First-principles data

GW (G0W0@r2SCAN) run on LiVO(P2O7) (space group P21/c) finished: calculated band gap E_g = 4.19 eV
r2SCAN run on Sc15Pd4Al5 (space group R3m), N(i) finished: binding energy of an extra nitrogen atom to the host lattice = 4.34 eV, change in cell volume induced by one extra nitrogen atom = -2.9 Å^3, ΔM_tot of the cell on adding one N atom = -2.13 μB
HSE06 run on La6SnTe7 (space group P-1) finished: calculated band gap E_g = 0.63 eV
r2SCAN+rVV10 run on SrTa2Se4 (space group Pbcm), (0 1 0) facet (remark: may be polar) finished: surface energy per unit area = 1.06 J/m2
r2SCAN+rVV10 run on wurtzite cuprous iodide (space group P63mc) finished: cell volume per atom = 26.7 A^3/atom [observed: volume = 28.51 Å³/atom (diffraction)]
r2SCAN run on Ta2Pb (space group P4/nmm) finished: cell volume per atom = 22.5 A^3/atom
PBEsol run on Hf2Nb2C3As (space group P63/mmc) finished: enthalpy of formation = -0.85 eV per atom
r2SCAN+rVV10 run on B5AsP4 (space group I-4m2) finished: enthalpy of formation = -0.41 eV per atom
r2SCAN run on ThPa3V5Si3O28 (space group P1) finished: magnetic moment = 0.00 μB per atom
r2SCAN run on Mn2FeNi6Ir3 (space group P-3m1) finished: shear modulus G = 123 GPa, Young's modulus E = 311 GPa
HSE06+D3 run on orthorhombic BiBO finished: magnetic moment = 0.00 μB per atom
r2SCAN run on AlV2O4 (space group Imma) finished: ρ = 4.52 g/cm³, decomposition energy (negative if stable) = 16 meV per atom, E_coh per atom = 6.29 eV per atom, DOS at E_F = 0.16 per eV per atom
r2SCAN run on CaLaPTe (space group R3m), (11-20) surface finished: molecular H2 adsorption energy (DFT, r2SCAN) = -0.17 eV
r2SCAN run on ScTaC2 (space group I41/amd) finished: shear modulus G = 193 GPa, Young's modulus E = 460 GPa
r2SCAN run on LaCuSb2 (space group P4/nmm), (1 0 2) facet finished: surface energy per unit area = 0.73 J/m2
r2SCAN+rVV10 run on Tc3Ge2As (space group P212121) finished: enthalpy of formation = -0.19 eV per atom
r2SCAN+U run on Ni4PtO6 (space group Fddd), (1 0 3) facet finished: IP = 5.37 eV
HSE06 run on MgGaAlSnN4 (space group I-4) finished: calculated band gap E_g = 2.90 eV
r2SCAN run on GdNi4Al (space group Cmmm) finished: magnetic moment = 1.18 μB per atom
r2SCAN+rVV10 run on BaSnSb2 (space group I4/mcm), (100) surface finished: surface energy per unit area = 0.59 J/m2
HSE06+D3 run on (C3AsN3BrF7)(C3AsN3F8)3 (space group P1) finished: calculated band gap E_g = 5.19 eV
r2SCAN run on ThPt12 (space group Immm), (101) surface finished: surface energy per unit area = 1.48 J/m2
r2SCAN run on CdPdIn2Te4 (space group I-42m) finished: magnetic moment = 0.00 μB per atom
HSE06 run on BiP7 (space group P213) finished: enthalpy of formation = 0.02 eV per atom